Calculated properties

| crystal | symmetry | case | functional | remark | average volume per atom [Å³/atom] | measured |
|---|---|---|---|---|---|---|
| Zn4Mg3STe6 | R3m, rhombohedral | - | MACE-MPA-0 (machine-learned potential) | - | 30.3 | - |
| rock-salt TaC | Fm-3m, cubic | biaxially strained by +1.6% in the (001) plane | MACE-MPA-0 (machine-learned potential) | - | 11.4 | unstrained TaC (Fm-3m): volume 11.04 Å³/atom (diffraction) |
| scheelite NbLuO4 | I41/a, tetragonal | biaxially strained by +1.6% in the (001) plane | DFT (r2SCAN) | - | 12.2 | - |
| CuAgNiCo | Pmm2, orthorhombic | uniaxially strained by -1% along [001] | EAM (force field) | - | 13.0 | - |
| Fe2VC | Pna21, orthorhombic | uniaxially strained by -2.25% along [100] | DFT (r2SCAN) | doubtful | 10.0 | - |
| Ni12CoSn3 | P4/mmm, tetragonal | - | DFT (PBEsol) | - | 11.9 | - |
| rock-salt YS | Fm-3m, cubic | - | DFT (LDA) | - | 19.9 | volume 20.65 Å³/atom (diffraction) |
| Sc3SiSe2 | C2/m, monoclinic | ordered, space group C2/m | DFT (PBEsol) | - | 19.8 | - |
| Bi4Cd3MgCu4 | P-43m, cubic | - | PET-OMAD-S (machine-learned potential) | - | 21.8 | - |
| Zr2Ti2C3N | R-3m | - | DFT (r2SCAN) | - | 11.5 | - |
| B2 CuPd | Pm-3m, cubic | - | MEAM (force field) | - | 12.7 | volume 13.34 Å³/atom (diffraction) |
| Mn4V3Si | Pmmm, orthorhombic | - | DFT (r2SCAN) | doubtful | 13.3 | - |